DFT results

crystal & symmetry & case & theory & volume [Å³ per atom] & observed \\
\hline
zincblende cadmium(II) telluride & - & uniaxial [111] strain of -4.5% & PBE & 35.5 & unstrained CdTe (F-43m): volume = 34.01 Å³/atom (diffraction) \\
InGa$_2$P$_2$As & P3m1 & at 2 gigapascals & PBEsol & 22.1 & - \\
ordered SnS$_{1.5}$Se$_{0.5}$ & P3m1 & (11$\bar{2}$0) biaxial strain, ε = +1.5% & PET-OMat-S+D3(BJ) (machine-learned potential) & 24.0 & - \\
Hf$_3$CN$_2$ & C2/m & - & optB88-vdW & 11.8 & - \\